DFT results

MEAM (force field) predicts that PdNi₄ (C2/m, #12) has a shear modulus (Hill average) of 76.82 GPa, a Young's modulus (Hill average) of 202.7 GPa, a Poisson's ratio (Hill average) of 0.320, a longitudinal speed of sound in a polycrystal of 5.499 km/s, a transverse speed of sound in a polycrystal of 2.832 km/s and an elastic Debye temperature of 414.4 K.
r2SCAN gives MgY₂CoO₆ (112̄0) (R3̄, #148) (8.1 Å thick film) an electron affinity of 5.43 eV.
HSE06 predicts that a Ga substitutional on B in W₃B₂ (P4/mbm, #127) (1 of 12 replaced) has a substitution energy of 2.62 eV.
r2SCAN+D3(BJ)-ATM gives a Ge substitutional on P in LaPS (Pnma, #62) (1 of 8 replaced) a substitution energy of 1.07 eV.
r2SCAN+rVV10 gives Lu substituting for Sr (site 3 of 3) in SrSiO3 (P-1) (1 in 6) a theoretical widest gap near the Fermi level of 4.180 eV and a theoretical gap between filled and empty levels of 0.000 eV.
HSE06 gives the (100) surface of Hf2In5 (P4/mbm) (10.2 Å film) (remark: doubtful: it includes the strain energy of another functional's geometry) a surface energy of 1.24 J/m2.
PET-OMAD-S (machine-learned potential) predicts that the (010) surface of NbW3Mo8 (Cmmm) (9.4 Å film) has a surface energy of 3.77 J/m2.
PET-OMat-S (machine-learned potential) gives a neutral Mo vacancy (next to 12 Fe, 1 Mo and 3 Ru) in Mo₃RuFe₈ (P3m1, #156) (36-atom cell, chemical potentials of the pure elements) a defect formation energy of 3.42 eV.
AM05 gives Pt substituting for Ir in CrFe4Ir (F-43m) (1 in 4) (remark: doubtful: it includes the strain energy of another functional's geometry) a substitution energy of -0.18 eV.
HISS gives a neutral O interstitial in Pb7SnS6Se2 (P-1) (32-atom cell) a theoretical widest gap near the Fermi level of 0.862 eV and a theoretical gap between filled and empty levels of 0.862 eV.
HSE06+D3 gives a sheet of PbCdI4 (C2/m) (1 layer) a mean distance to the nearest neighbour of 3.062 Å, a height between the outermost atoms of 3.645 Å, a lattice constant a of 4.410 Å and a lattice constant b of 7.790 Å.
r2SCAN predicts that Hf substituting for Sn in 4H-SnS2 (P63mc) (12.5% Hf) has a theoretical widest gap near the Fermi level of 1.056 eV and a theoretical gap between filled and empty levels of 1.056 eV. Experiment gives undoped SnS2 (4-layer polytype, P63mc) a band gap of 2.22 eV (optical absorption).